{"compound": "Fe7Ni2", "space_group": "P-3m1", "method": "PET-OMat-S (machine-learned potential)", "remark": "without LO-TO splitting", "ω_max(Γ) [1/cm]": 265}
{"compound": "tetragonal ytterbium orthoniobate", "space_group": "No. 141", "method": "PET-OMat-S (machine-learned potential)", "remark": "without LO-TO splitting", "ω_max(Γ) [1/cm]": 889}
{"compound": "C3H5Br5NNb", "space_group": "Pna21", "method": "PET-MAD-S 1.6+D3(BJ) (machine-learned potential)", "remark": "without LO-TO splitting", "ω_max(Γ) [1/cm]": 3119}
{"compound": "hexagonal SiGe", "space_group": "No. 187", "system": "+0.75% biaxial strain in the (10-10) plane", "lab value": "Si0.5Ge0.5 (diamond-type random alloy, Fd-3m): highest zone-centre phonon = 490 cm⁻¹ (film, 300 K, Raman scattering)", "method": "GFN1-xTB (tight binding)", "remark": "without LO-TO splitting", "ω_max(Γ) [1/cm]": 359}
{"compound": "marcasite iron disulphide", "lab value": "highest zone-centre phonon = 455 cm⁻¹ (Raman scattering)", "method": "DFT (r2SCAN)", "remark": "without LO-TO splitting", "ω_max(Γ) [1/cm]": 457}
{"compound": "trigonal AuNiPd2", "space_group": "No. 156", "method": "PET-OMat-S (machine-learned potential)", "remark": "without LO-TO splitting", "ω_max(Γ) [1/cm]": 233}
{"compound": "trigonal Cd2Al2Te4Se", "space_group": "No. 164", "method": "PET-OMat-S+D3(BJ) (machine-learned potential)", "remark": "without LO-TO splitting", "ω_max(Γ) [1/cm]": 393}
{"compound": "monoclinic C3Br5AuClN", "space_group": "No. 11", "method": "rVV10", "remark": "without LO-TO splitting", "ω_max(Γ) [1/cm]": 2141}
{"compound": "triclinic C10H8Br2Cl2N2Pd", "space_group": "No. 2", "method": "PET-MAD-S 1.6+D3(BJ) (machine-learned potential)", "remark": "without LO-TO splitting", "ω_max(Γ) [1/cm]": 3206}
{"compound": "monoclinic TiWV2C4", "space_group": "No. 12", "method": "DFT (PBEsol)", "remark": "without LO-TO splitting", "ω_max(Γ) [1/cm]": 733}
{"compound": "FePd2Co2Pt4", "space_group": "Cm", "method": "PET-OMat-S (machine-learned potential)", "remark": "without LO-TO splitting", "ω_max(Γ) [1/cm]": 210}
{"compound": "tetragonal HfPdAg", "space_group": "No. 107", "method": "DFT (PBEsol)", "remark": "without LO-TO splitting", "ω_max(Γ) [1/cm]": 185}
{"compound": "cubic palladium monotelluride", "space_group": "No. 225", "method": "DFT (r2SCAN)", "remark": "without LO-TO splitting", "ω_max(Γ) [1/cm]": 139}
{"compound": "rhombohedral Ga3AlBAs5", "space_group": "No. 160", "method": "DFT (PBEsol)", "remark": "without LO-TO splitting", "ω_max(Γ) [1/cm]": 606}
{"compound": "Au7Ni", "space_group": "I4/mmm", "method": "hybrid DFT (HSE06)", "remark": "without LO-TO splitting", "ω_max(Γ) [1/cm]": 161}
{"compound": "monoclinic C3H9Br2IS", "space_group": "No. 15", "system": "at 4 GPa", "method": "hybrid DFT (HSE06)", "remark": "without LO-TO splitting", "ω_max(Γ) [1/cm]": 3237}